First-principles data

When a (100) slab of BaMnFeAs$_2$ in I$\bar{4}$m2 (5.9 Å slab) is calculated with HSE03, the DOS within ~0.2 eV of E$_F$ is 0.333 states/eV per atom, the near-E$_F$ spin polarization is 33.23 % and the maximum local spin moment is 3.946 μ_B.
When RhCoZnSn in F$\bar{4}$3m is calculated with HISS, the DOS within ~0.2 eV of E$_F$ is 0.276 states/eV per atom, the near-E$_F$ spin polarization is -2.12 % and the maximum local spin moment is 1.787 μ_B.
When Zr4TaN4 in I4/m is calculated with GGA-PBEsol, the DOS within ~0.2 eV of E$_F$ is 0.311 states/eV per atom, the G$_H$ is 142.9 GPa, the modulus of elasticity (Hill average) is 359.4 GPa, the C$_{11}$ is 483.4 GPa, the C$_{12}$ is 178.2 GPa and the C$_{13}$ is 103.8 GPa.
We ran GGA-PBEsol on a (110) slab of MgLa$_2$Al in Fm$\bar{3}$m (8.1 Å slab) (remark: doubtful) and found that its DOS within ~0.2 eV of E$_F$ is 0.986 states/eV per atom.
When the (010) surface of BaPt2InSn in P21/m (9.3 Å film) is calculated with r2SCAN+SOC, the DOS within ~0.2 eV of E$_F$ is 0.494 states/eV per atom.
We ran GGA-PBEsol on a (100)-oriented slab of BaInP (~8 Å thick, indexed on the ordered crystal's axes, outermost Ba replaced by Ca) and found that its DOS within ~0.2 eV of E$_F$ is 0.279 states/eV per atom.
When RbMnP in P4/nmm is calculated with LDA, the DOS within ~0.2 eV of E$_F$ is 0.817 states/eV per atom, the near-E$_F$ spin polarization is -50.86 % and the maximum local spin moment is 1.701 μ_B. In experiments on RbMnP (P4/nmm), the ordered moment is 3.87 μB (powder, for Mn, 12.5 K, neutron diffraction).
When a (110) slab of W$_5$Mo$_3$ in P4/mmm (6.7 Å slab) is calculated with HSE12s (remark: doubtful), the DOS within ~0.2 eV of E$_F$ is 0.637 states/eV per atom.
When the (100) surface of Ba2SnBi2 in P4/mbm (8.4 Å film) is calculated with MGGAC (remark: doubtful), the DOS within ~0.2 eV of E$_F$ is 0.458 states/eV per atom.
When TiNb$_2$N$_3$ in P$\bar{6}$m2 is calculated with BEEF-vdW, the DOS within ~0.2 eV of E$_F$ is 0.426 states/eV per atom.
We ran LDA on a (100) slab of CaCo$_2$BP in I4mm (3.6 Å slab) and found that its DOS within ~0.2 eV of E$_F$ is 1.097 states/eV per atom.
We ran rVV10 on a two-dimensional crystal of UNI in P4/nmm (1-layer-thick film) (remark: doubtful) and found that its DOS within ~0.2 eV of E$_F$ is 1.188 states/eV per atom and its near-E$_F$ spin polarization is 100 %.